Al1 Li1 O6 Pt2 (C2/m)
functional: r²SCAN+rVV10
modulus of rigidity (G): 49 GPa
modulus of elasticity in tension: 122 GPa

rubidium fluoride (RbF) (I4₁md)
functional: r²SCAN+rVV10
calculated band gap E_g: 6.29 eV
measured: RbF (Fm-3m): band gap = 10.3 eV

Cl8 Fe3 (C2)
functional: DFT (r2SCAN)
theoretical density: 2.79 g cm⁻³
energy relative to competing phases: 18 meV atom⁻¹
cohesive energy: 3.29 eV per atom

F6 Fe1 K1 Ni1 (P4₂/mmc)
functional: DFT-PBE
theoretical density: 3.51 g cm⁻³
energy relative to competing phases: 28 meV atom⁻¹
cohesive energy: 4.13 eV per atom

Be2 Ir1 (I4/mmm)
functional: DFT-PBE
formation enthalpy: -0.53 eV per atom

CaF₂·6H₂O (R3̄)
functional: G0W0@r²SCAN
calculated direct–fundamental quasiparticle gap difference (G₀W₀, electron–hole interaction neglected): 0.03 eV

Li2 O12 Sr2 W3 (P1)
functional: hybrid DFT (HSE06)
total magnetic moment per atom: 0.00 μB per atom

Al1 B2 Be1 (P6mm)
functional: DFT (r2SCAN)
formation enthalpy: 0.13 eV per atom